First-principles data

compound; space group; case; functional; atomic volume [Å^3/atom]; observed
orthorhombic InHg2KSe4; I222; -; HSE06; 32; -
rhombohedral RhW4; R-3m; -; MACE-MPA-0 (machine-learned potential); 15; -
tetragonal MgNa2SiSe4; I-42m; -; PBEsol; 23; -
orthorhombic ordered Hf0.5Zr0.5B2; Immm; -; HSE06; 10; -
tetragonal ZnNaRbO2; I4mm; -; SevenNet-l3i5 (machine-learned potential); 21; -
monoclinic BiYLaSe; Cm; -; r²SCAN+D3(BJ)-ATM; 30; -
3R-InSe; -; -2% uniaxial strain along [1-100]; rVV10; 30; -
rhombohedral ZrTe2; R-3m; -; r²SCAN+D3(BJ); 32; -
triclinic AlInBeTeSe3; P1; at 6 GPa; r²SCAN+D3(BJ)-ATM; 23; -
Ni3Cu; P4/mmm; -; r2SCAN; 11; -
orthorhombic ordered Ga0.6Al0.4As; Imm2; -; PBEsol; 23; -
cubic NbScCa2O6; Fm-3m; -; N12; 13; -
monoclinic Cu6RhAg3; Pm; -; PBEsol; 13; -
orthorhombic AlWO4; Cmmm; +1% biaxial strain in the (001) plane; PET-OMAD-S (machine-learned potential); 10; unstrained AlWO4 (C2/m): volume = 9.78 Å³/atom (diffraction)
Al2B2P3Sb; R3m; -; TM; 17; -
tetragonal BiAu2CuSe4; I-42m; -; HSE06; 26; -